DFT results

ordered Sn0.125Si0.375Ge0.5 [Amm2, #38], +2.4% shear strain between [100] and [001] by PBE -> E(ε) − E(0) 2.260 meV per atom, σ_shear 1.252 GPa
6H-SZn, +1.6% biaxial strain in the (0001) plane, other dimensions held by LDA -> calculated band gap 2.12 eV [experiment: unstrained SZn (6H, P63mc): band gap = 3.84 eV]
PbZnSSe [P3m1] by r2SCAN+rVV10 -> hole conductivity effective mass (directional harmonic mean) 0.274 mₑ
AgAs3Cu4S4 [Pm, #6] by PET-OMAD-S (machine-learned potential) -> mean atomic volume 18.9 Å^3/atom
ordered Hf0.5Ti0.5O2 [C2, #5], +1% biaxial strain in the (001) plane by PBEsol -> calculated minimum direct band gap 2.969 eV
Ga4Mn [Im-3m, #229] by r2SCAN -> highest spin moment of any atom 2.101 μ_B [experiment: ordered moment = 0.8 μB (cubic PtHg4 type, for Mn, 1.5 K, neutron powder diffraction)]
hcp Mg [P6_3/mmc, #194], -3.6% biaxial strain in the (11-20) plane, other dimensions held by MEAM (force field) (remark: without LO-TO splitting) -> highest-frequency Γ mode without LO–TO splitting 290 cm⁻¹ [experiment: unstrained Mg (hcp, P63/mmc): highest zone-centre phonon = 7.23 THz (290 K, Γ3+ mode, from force-constant fit to measured phonon data)]
GeSi3Sn2 [Imm2, #44], +1% biaxial strain in the (001) plane by r2SCAN -> unit-cell parameter a 4.141 angstrom, lattice constant b 4.170 angstrom, c-axis lattice parameter 17.55 angstrom, density ρ 4.322 g cm⁻³, ⟨dNN⟩ 2.492 angstrom, shortest Sn–X distance (X in the first shell) 2.581 angstrom
demicheleite-(Cl) (BiSCl) [Pnma], -1.5% uniaxial strain along [010] by CHGNet 0.3.0+D3(BJ) (machine-learned potential) (remark: doubtful: it relaxed to a cell whose proportions differ from the given one's by over 8%) -> mean atomic volume 23.5 Å^3/atom [experiment: unstrained BiSCl (Pnma): volume = 25.79 Å³/atom (diffraction)]
Sr3AsBi [Pm-3m], at 3 GPa by PET-OMat-S+D3(BJ) (machine-learned potential) -> mean atomic volume 36.1 Å^3/atom
ordered Ge0.75Si0.25 [P3m1, #156], -0.75% biaxial strain in the (0001) plane by rSCAN -> mean atomic volume 21.9 Å^3/atom
AuPt [P-6m2, #187] by MS2 -> mean atomic volume 15.9 Å^3/atom
CoMn2Ni [Fm-3m, #225], at 6 GPa by PBEsol -> mean atomic volume 11.3 Å^3/atom
BLiSe2 [Cm, #8] by PBE (remark: doubtful: it relaxed to a cell whose proportions differ from the given one's by over 8%) -> hole conductivity effective mass (directional harmonic mean) 0.497 mₑ
Mg3Tm [Pm-3m, #221] by CHGNet 0.3.0 (machine-learned potential) -> polycrystalline shear modulus in the Voigt-Reuss-Hill approximation 12.30 GPa, E_Hill 33.36 GPa, single-crystal elastic constant C11 45.83 GPa, single-crystal elastic constant C12 34.93 GPa, single-crystal elastic constant C44 21.03 GPa, VRH Poisson's ratio 0.356
ordered Si0.5Ge0.5 [C2/c, #15], at 0.5 GPa by r2SCAN -> hole conductivity effective mass (directional harmonic mean) 0.161 mₑ
BiLa2O6Ru [R3, #146] by SevenNet-0 (machine-learned potential) -> single-crystal elastic constant C44 23.62 GPa, VRH Poisson's ratio 0.400, polycrystalline longitudinal elastic wave velocity vl 3.924 km s⁻¹, transverse acoustic velocity vT in polycrystalline form 1.601 km s⁻¹, Debye temperature (elastic) 217.2 K
w-BN [P63mc], +3% biaxial strain in the (0001) plane, other dimensions held by LDA (remark: without LO-TO splitting) -> highest-frequency Γ mode without LO–TO splitting 1096 cm⁻¹ [experiment: unstrained BN (hexagonal, AA' stacking, P63/mmc): highest zone-centre phonon = 1367 cm⁻¹ (infrared spectroscopy)]
ordered Hf0.5Zr0.5N [P-6m2, #187] by PET-OMat-S (machine-learned potential) -> bulk modulus 237 GPa
As3GaIn2 [I-4m2, #119], -2.4% biaxial strain in the (001) plane, other dimensions held by PBE (remark: without LO-TO splitting) -> highest-frequency Γ mode without LO–TO splitting 250 cm⁻¹
La5Ni6Cd11 [Cmmm] by PBE -> highest spin moment of any atom 0.000 μ_B
Hf2TiVO8 [P2/m] by rSCAN (remark: doubtful) -> electron band mass 2.40 mₑ
BaRu2SSb2 [P4/mmm, #123] by r2SCAN -> density of states N(E) averaged over approximately EF ± 0.2 eV 0.632 states/eV per atom, spin polarization P close to the Fermi level -11.71 %, highest spin moment of any atom 0.868 μ_B
PtTaTe4 [P2/m, #10] by PBE -> density of states N(E) averaged over approximately EF ± 0.2 eV 0.603 states/eV per atom